| Compound | Space group | Case | experimental value | Theory | Remark | Result |
|---|---|---|---|---|---|---|
| Fe2W | P63/mmc | - | - | PBE | doubtful | theoretical E$_g$ 0.00 eV |
| ordered In$_{0.75}$Ga$_{0.25}$Te$_{0.25}$Se$_{0.75}$ | P3m1, No. 156 | +1.2% biaxial strain in the (0001) plane | - | PBE+D3(BJ) | - | ΔE vs. the undeformed cell 1.929 meV/atom; average in-plane normal stress (+ tensile, − compressive) 0.865 GPa |
| Sr$_2$GaAsN$_4$ | P4mm, No. 99 | - | - | PBE | doubtful: it includes the strain energy of another functional's geometry | formation energy -0.46 eV atom⁻¹ |
| FePtNi$_2$ | Pmma, No. 51 | +1.5% biaxial strain in the (100) plane | - | EAM (force field) | - | volume per atom 11.8 Å^3/atom |
| α-NiS | P6$_3$/mmc, No. 194 | -2.4% biaxial strain in the (0001) plane | unstrained NiS (P63/mmc): volume = 13.71 Å³/atom (300 K, diffraction) | PBE | - | volume per atom 13.1 Å^3/atom |
| Bi$_2$Se | I4$_1$/amd, No. 141 | - | - | PBEsol | - | volume per atom 31.3 Å^3/atom |
| NbSiP | P4/nmm, No. 129 | - | - | PBEsol | without LO-TO splitting | top zone-centre optical mode 474 1/cm |
| FeB-type TiSi | - | -2.4% uniaxial strain along [100] | - | WC | - | density of states within about 0.2 eV of the Fermi energy 0.284 states/eV per atom |
| Cs2Sn2Cl3Br3 | Pmm2 | - | - | r2SCAN | - | volume per atom 37.7 Å^3/atom |
| AgNaO | P4/mmm, No. 123 | - | AgNaO (I-4m2): volume = 17.37 Å³/atom (diffraction) | r2SCAN | - | volume per atom 15.3 Å^3/atom |
| ordered In$_{0.8}$Al$_{0.2}$P$_{0.8}$As$_{0.2}$ | Cm, No. 8 | on the lattice of In4AlP4Sb | - | PBE0 | - | theoretical E$_g$ 1.70 eV |
| HfGeSi$_2$O$_8$ | I-4m2, No. 119 | - | - | revPBE | - | reciprocal of the direction-averaged inverse hole effective mass 2.214 m₀ |
| CoNi5Al6 | P2/m | -0.8% biaxial strain in the (001) plane | - | PBE | - | a-axis lattice constant 6.382 Å; unit-cell edge length b 2.874 Å; c-axis length 8.187 Å; crystal density 5.955 g/cm³; mean distance to the closest neighbouring atom 2.484 Å; shortest Co–X distance (X in the first shell) 2.471 Å |
| MoFe$_2$Al | Fm-3m, No. 225 | - | - | r2SCAN | doubtful: the cell isn't fully relaxed | volume per atom 12.3 Å^3/atom |
| ordered CsPbCl$_{1.5}$Br$_{1.5}$ | P-4m2, No. 115 | - | - | PET-OMAD-S (machine-learned potential) | - | lowest optical-branch frequency at the BZ center (negative for an imaginary mode) -34.05 1/cm |
| CdZn3O4 | I-42m | on the lattice of MgZn3O4 | - | PBE+D4 | - | reciprocal of the direction-averaged inverse hole effective mass 0.229 m₀ |